Cu3Au-type Cu3Pt / r²SCAN+D4 / lattice constant a 3.671 Å [lab value: a = 3.682 Å (ordered Cu3Au type)]
cubic CaCsCl3 / MS2 / lattice constant a 5.413 Å [lab value: a = 5.396 Å (perovskite)]
AgAsSe2 (R-3m, no. 166) / DFT (r2SCAN) / lattice constant a 3.891 Å / lattice constant c 19.621 Å [lab value: a = 3.915, c = 20.376 Å (diffraction)]
In4P6S18 (P21/c, no. 14) / vdW-DF-cx / lattice constant a 6.799 Å / lattice constant b 10.519 Å / lattice constant c 18.193 Å / cell angle β 107.36 degrees
RhPb (P6/mmm) / PBE+D3 / lattice constant a 5.690 Å / lattice constant c 4.460 Å [lab value: a = 5.678, c = 4.428 Å (CoSn type, X-ray diffraction)]
alpha-Cd3P2 (P42/nmc, no. 137) / DFT (PBE) / lattice constant a 8.861 Å / lattice constant c 12.459 Å [lab value: a = 8.746, c = 12.28 Å (tetragonal)]
β-Mg2Si / MS2 / lattice constant a 6.312 Å [lab value: a = 6.351 Å (β, cubic, precipitate phase in Al-Mg-Si alloys)]
Sn2Ga2S5 (Pna21, no. 33) / vdW-DF3-opt2 / lattice constant a 12.417 Å / lattice constant b 6.228 Å / lattice constant c 10.900 Å [lab value: a = 12.41, b = 6.22, c = 10.88 Å (diffraction, on the paper's own axes)]
rock-salt EuTe (Fm-3m) / optB88-vdW / lattice constant a 6.507 Å [lab value: a = 6.603 Å (NaCl type)]
wurtzite-stannite CdCu2GeS4 / PBE+D3 / lattice constant a 7.665 Å / lattice constant b 6.509 Å / lattice constant c 6.278 Å [lab value: a = 7.705 Å (powder X-ray diffraction, on the paper's own axes)]
LiBH4 (Pnma, no. 62) / r²SCAN+D3 / lattice constant a 6.915 Å / lattice constant b 4.318 Å / lattice constant c 6.544 Å
γ′-Fe4N / BEEF-vdW / lattice constant a 3.816 Å [lab value: a = 3.801 Å (γ', N-rich limit of homogeneity range)]
ScSI (Pmmn, no. 59) / SCAN / lattice constant a 3.915 Å / lattice constant b 5.072 Å / lattice constant c 9.276 Å
1T-CrTe2 (P-3m1, no. 164) / MS2 / lattice constant a 3.795 Å / lattice constant c 6.042 Å [lab value: a = 3.796, c = 6.026 Å (1.6 K, neutron powder diffraction)]
BiTeI (P3m1) / B3LYP (remark: it relaxed far from the starting structure) / lattice constant a 4.501 Å / lattice constant c 10.710 Å [lab value: a = 4.336, c = 6.84 Å]
α-Al2O3 (R-3c, no. 167) / DFT (PBEsol) / lattice constant a 4.776 Å / lattice constant c 13.017 Å [lab value: a = 4.759, c = 12.91 Å]